{"compound": "Sc5Rh4Cu", "space_group": "P4/mmm", "method": "DFT-HSE06", "remark": "doubtful: it includes the strain energy of another functional's geometry", "heat of formation [eV atom⁻¹]": -1.1}
{"compound": "Nb2Ti3Si4", "space_group": "P21/c", "method": "DFT-PBEsol", "average volume per atom [Å³/atom]": 15}
{"compound": "Cd3Zn2Te5", "space_group": "Cm", "method": "DFT-r2SCAN", "shortest Zn–neighbor distance in the first coordination shell [Å]": 2.645, "maximum first-shell Zn–neighbour separation r_max [Å]": 2.687}
{"compound": "Cu3Ga", "space_group": "Pm-3m", "method": "vdW-DF3-opt1", "near-Fermi-level density of states (DOS, window half-width ≈ 0.2 eV) [states/eV per atom]": 0.290, "Fermi velocity averaged over the Fermi surface [10⁵ m/s]": 10.82}
{"compound": "Ag2HfSO6", "space_group": "Fm-3m", "method": "PET-OMat-S+D3(BJ) (machine-learned potential)", "frequency of the lowest Γ-point optical mode (negative values denote imaginary frequencies) [cm⁻¹]": -140.9}
{"compound": "Pt2Ge2TeSe", "space_group": "P21", "system": "-1% uniaxial strain along [010]", "method": "DFT-HSE06", "calculated min. direct gap [eV]": 1.137, "E(ε) − E(0) [meV per atom]": 1.458, "uniaxial stress (tension positive) [GPa]": -2.411}
{"compound": "IrGeTe4", "space_group": "P2/m", "method": "DFT (LDA)", "remark": "doubtful: it includes the strain energy of another functional's geometry", "heat of formation [eV atom⁻¹]": -0.2}
{"compound": "Zr4B3C", "space_group": "Pm-3m", "method": "DFT-HSE06", "remark": "doubtful: it includes the strain energy of another functional's geometry", "heat of formation [eV atom⁻¹]": -0.5}
{"compound": "Ca2LaBiO6", "space_group": "R-3", "method": "DFT-PBEsol", "average volume per atom [Å³/atom]": 15}
{"compound": "NbVS2Se2", "space_group": "P-3m1", "system": "spins ferromagnetic", "method": "LDA (VWN)", "net spin moment [μB/atom]": 0.1}
{"compound": "W3GaC2", "space_group": "P63/mmc", "system": "under biaxial strain of -2.4% in the (0001) plane", "method": "HSEsol", "near-Fermi-level density of states (DOS, window half-width ≈ 0.4 eV) [states/eV per atom]": 0.520}
{"compound": "wurtzite InAs", "space_group": "P63mc", "system": "+0.8% biaxial strain in the (10-10) plane", "method": "DFT (LDA)", "E(ε) − E(0) [meV per atom]": 1.087, "mean biaxial stress (tension positive) [GPa]": 0.848}
{"compound": "Sr3BiO6", "space_group": "R-3", "system": "+1% uniaxial strain parallel to [0001]", "method": "DFT (LDA)", "E(ε) − E(0) [meV per atom]": 0.338, "uniaxial stress (tension positive) [GPa]": 0.830}
{"compound": "Pd6Cu2B", "space_group": "Fm-3m", "system": "+3% biaxial strain in the (001) plane", "method": "DFT-PBEsol", "remark": "doubtful", "E(ε) − E(0) [meV per atom]": 8.539}
{"compound": "C8H10N2O6", "space_group": "P1", "system": "+1.2% uniaxial strain parallel to [100]", "method": "rVV10", "E(ε) − E(0) [meV per atom]": -0.023, "uniaxial stress (tension positive) [GPa]": 0.191}
{"compound": "NbRh3", "space_group": "P63/mmc", "method": "DFT-r2SCAN", "average volume per atom [Å³/atom]": 14, "expt.": "NbRh3 (Pm-3m): volume = 14.34 Å³/atom (diffraction)"}
{"compound": "Zr2SnSSe5", "space_group": "Cm", "system": "under biaxial strain of -0.8% in the (001) plane", "method": "BEEF-vdW", "E(ε) − E(0) [meV per atom]": 1.168, "mean biaxial stress (tension positive) [GPa]": -0.797}
{"compound": "AlBiSe", "space_group": "Cmc21", "method": "PET-OMat-S (machine-learned potential)", "remark": "without LO-TO splitting", "maximum zone-center phonon frequency (no LO-TO splitting) [cm⁻¹]": 369}
{"compound": "LN-type ZnTiO3", "system": "ε = +3.6% along [0001], all other strain components zero", "method": "rigid-ion Morse (force field)", "E(ε) − E(0) [meV per atom]": 14.16, "uniaxial stress (tension positive) [GPa]": 12.17}
{"compound": "Ti2Cr", "space_group": "I4/mmm", "method": "DFT-PBEsol", "remark": "without LO-TO splitting", "maximum zone-center phonon frequency (no LO-TO splitting) [cm⁻¹]": 277}
{"compound": "delafossite CuAlO2", "space_group": "R-3m", "system": "ε = +2% along [0001], all other strain components zero", "method": "DFT-r2SCAN", "E(ε) − E(0) [meV per atom]": 6.847, "uniaxial stress (tension positive) [GPa]": 11.25}
{"compound": "PdS5", "space_group": "C2/m", "method": "DFT-r2SCAN", "remark": "doubtful: it relaxed to a cell whose proportions differ from the given one's by over 8%", "incompressibility [GPa]": 27}
{"compound": "Pd2PtNi5", "space_group": "Cmmm", "method": "DFT-r2SCAN", "net spin moment [μB/atom]": 0.6}
{"compound": "KNaPo", "space_group": "P4/nmm", "method": "DFT-PBEsol", "Voigt–Reuss–Hill shear modulus [GPa]": 9.00, "aggregate Young's modulus Y (VRH) [GPa]": 22.81, "elastic stiffness coefficient c11 [GPa]": 30.65, "elastic stiffness coefficient c12 [GPa]": 6.22, "elastic stiffness coefficient c13 [GPa]": 11.74}